First-principles data

When tetragonal francium lead chloride Fr2PbCl4 (space group I4/mmm) is calculated with rMS-RPBEl, the average volume per atom is 44.3 Å³ per atom.
We ran r2SCAN meta-GGA on rhombohedral intermetallic Ca2Rh3Co (space group R-3m) and found that its average volume per atom is 17.2 Å³ per atom.
We ran DFT (PBEsol) on cubic intermetallic LaYGaAl (space group F-43m) and found that its average volume per atom is 24.2 Å³ per atom.
When beta-V2N (space group P-31m) is calculated with PET-OMat-S (machine-learned potential), the average volume per atom is 10.6 Å³ per atom.
We ran SOGGA on orthorhombic BAl3P3Sb (space group Amm2) and found that its average volume per atom is 19.8 Å³ per atom.
When orthorhombic ordered In0.2Ga0.4Al0.4P (space group Imm2) is calculated with DFT-LDA, the average volume per atom is 20.9 Å³ per atom.
When YAlSi (Cmcm) is measured, the volume is 19.57 Å³/atom (diffraction). We ran PET-OMat-S (machine-learned potential) on tetragonal yttrium aluminum silicide YAlSi (space group P4/nmm) and found that its average volume per atom is 19.6 Å³ per atom.
We ran r2SCAN-L on cubic intermetallic Mo3Ir (space group Pm-3n) and found that its average volume per atom is 15.5 Å³ per atom.
We ran EAM (force field) on tetragonal intermetallic Ti2WPd (space group P4/mmm) and found that its average volume per atom is 16.8 Å³ per atom.
We ran DFT-LDA on rhombohedral indium monoselenide (space group R-3m) and found that its average volume per atom is 28.5 Å³ per atom.
In experiments on AgInS2 (I-42d), the volume is 24.16 Å³/atom (diffraction). When tetragonal silver indium sulfide is calculated with DFT-LDA, the average volume per atom is 23.0 Å³ per atom.
We ran DFT (PBEsol) on tetragonal Sn4C3Ge (space group I-42m) and found that its average volume per atom is 18.5 Å³ per atom.
When tetragonal intermetallic Ti4CoPd (space group P4/mmm) is calculated with r2SCAN meta-GGA, the average volume per atom is 15.2 Å³ per atom.
We ran PET-OMat-S (machine-learned potential) on rhombohedral ordered In0.8Al0.2As0.8Sb0.2 (space group R3m) and found that its average volume per atom is 29.7 Å³ per atom.
When trigonal VW3CN3 (space group P3m1) is calculated with DFT-LDA, the average volume per atom is 9.6 Å³ per atom.
We ran HSE06 hybrid DFT on tetragonal AgCuCdSiTe4 (space group I-4) (-1% equibiaxial strain in (110)) and found that its average volume per atom is 29.5 Å³ per atom.
We ran DFT (PBEsol) on Sr3CdC4N8 (space group R-3m) and found that its average volume per atom is 15.8 Å³ per atom.
When cubic intermetallic MnPt7 (space group Fm-3m) is calculated with HSE06 hybrid DFT (remark: not the ground state), the average volume per atom is 15.1 Å³ per atom.
We ran DFT (PBEsol) on monoclinic ordered In0.25Ga0.5Al0.25Sb (space group C2/m) and found that its average volume per atom is 24.3 Å³ per atom.
We ran DFT (PBEsol) on ZnSiAsP (space group I212121) and found that its average volume per atom is 19.9 Å³ per atom.
We ran DFT (PBEsol) on triclinic ordered InAl0.5Ga0.5Se3 (space group P1) and found that its average volume per atom is 26.5 Å³ per atom.
Experiment gives PtIn2 (Fm-3m) a volume of 21.37 Å³/atom (diffraction). When fluorite-type PtIn2 is calculated with MACE-MPA-0 (machine-learned potential), the average volume per atom is 22.7 Å³ per atom.
When Se (P21/c) is measured, the volume is 30.28 Å³/atom (diffraction). We ran HSE06+D3 on orthorhombic selenium (space group Cmme) and found that its average volume per atom is 31.4 Å³ per atom.
When rhombohedral intermetallic Sc4Au3In (space group R-3m) (+1% equibiaxial strain in (10-10)) is calculated with DFT (PBEsol), the average volume per atom is 19.8 Å³ per atom.